Calculated properties

Calculations on Cd substituting for Ga in Zr6CuGa2 (space group P31m) (1 in 12) with DFT-r2SCAN yield a DOS near EF (about ±0.4 eV) of 1.055 states/eV per atom.

With DFT (LDA), we obtain for a neutral ruthenium vacancy defect (next to 6 Hf and 2 Nb) in intermetallic Hf5NbRu6 (space group Immm, orthorhombic) (24-atom supercell) a DOS near EF (about ±0.4 eV) of 0.394 states/eV per atom.

Calculations on TaNbCr2B4 (tantalum niobium chromium boride) (space group Cm, monoclinic) with TASK yield a DOS near EF (about ±0.4 eV) of 0.460 states/eV per atom.

Calculations on gold incorporated on the platinum sublattice in intermetallic LaIr3Pt2 (space group P6/mmm, hexagonal) (1 of 12 replaced) with TASK yield a DOS near EF (about ±0.4 eV) of 0.700 states/eV per atom.

With DFT-PBEsol, we obtain for Ti5C2N3 (space group Immm, orthorhombic) a DOS near EF (about ±0.4 eV) of 0.339 states/eV per atom, a Hill-averaged shear modulus GH of 209.6 GPa, a Young's modulus E in the Hill approximation of 505.9 GPa, a ν (Hill average) of 0.207, a longitudinal sound velocity vl (polycrystalline) of 10.32 km s⁻¹ and a transverse acoustic velocity vT in polycrystalline form of 6.275 km s⁻¹. Measurements on Ti5C2N3 (alloy, Fm-3m) find a Young's modulus of 459 GPa (298 K, sound velocity) and a Poisson's ratio of 0.212 (298 K, sound velocity). Measurements on TiC0.40N0.60 (alloy, Fm-3m) find a shear modulus of 199 GPa (296 K, surface Brillouin scattering).

With TM, we obtain for W substituting for Mo (site 2 of 4) in TaMo7 (space group R-3m) (1 in 28) a DOS near EF (about ±0.4 eV) of 0.525 states/eV per atom.

Calculations on manganese incorporated on the titanium sublattice in TiB2 (titanium boride) (space group P-3m1, trigonal) (1 of 18 replaced) with DFT-HSE06 yield a DOS near EF (about ±0.4 eV) of 0.099 states/eV per atom, an electron spin polarization in an energy window around EF of 16.37 %, a total magnetization of the cell of 3.915 Bohr magnetons and a maximum local spin moment of 3.681 Bohr magnetons.

With TM, we obtain for intermetallic Zr2NiAl8 (space group P4/mmm, tetragonal) a DOS near EF (about ±0.4 eV) of 0.391 states/eV per atom.

Calculations on Ca4Cu6AlInSn8 (space group I-42m) with vdW-DF-cx yield a DOS near EF (about ±0.4 eV) of 0.271 states/eV per atom.

With HSEsol, we obtain for a neutral palladium-on-tungsten antisite defect in intermetallic MgWPd6 (space group P4/mmm, tetragonal) (32-atom supercell) a DOS near EF (about ±0.4 eV) of 0.367 states/eV per atom.

With DFT-r2SCAN, we obtain for indium incorporated on the niobium sublattice in intermetallic NbAu2 (space group P6/mmm, hexagonal) (1 of 9 replaced) a DOS near EF (about ±0.4 eV) of 0.440 states/eV per atom.

With DFT-PBEsol, we obtain for AgCu2MnSe4 (silver copper manganese selenide) (space group I-42m, tetragonal) a DOS near EF (about ±0.4 eV) of 0.519 states/eV per atom, an electron spin polarization in an energy window around EF of 45.93 %, a Hill-averaged shear modulus GH of 11.65 GPa, a Young's modulus E in the Hill approximation of 33.11 GPa, an elastic stiffness constant C11 of 86.31 GPa and an elastic stiffness constant C12 of 68.60 GPa.

With DFT (LDA), we obtain for a neutral nickel-on-calcium antisite defect in intermetallic CaNi2 (space group P63/mmc, hexagonal) (36-atom supercell) a DOS near EF (about ±0.4 eV) of 1.128 states/eV per atom, a total magnetization of the cell of 0.000 Bohr magnetons and a maximum local spin moment of 0.000 Bohr magnetons.

With DFT-PBEsol, we obtain for germanium incorporated on the gallium sublattice in Mg2PtGaO6 (magnesium platinum gallium oxide) (space group R3, rhombohedral) (1 of 4 replaced) a DOS near EF (about ±0.4 eV) of 0.391 states/eV per atom.

Calculations on PdAu3 (space group P63/mmc) with MS-B86bl (remark: doubtful) yield a DOS near EF (about ±0.4 eV) of 0.402 states/eV per atom.

Calculations on intermetallic Pt2Cu13 (space group P-1, triclinic) with rev-vdW-DF2 yield a DOS near EF (about ±0.4 eV) of 0.324 states/eV per atom.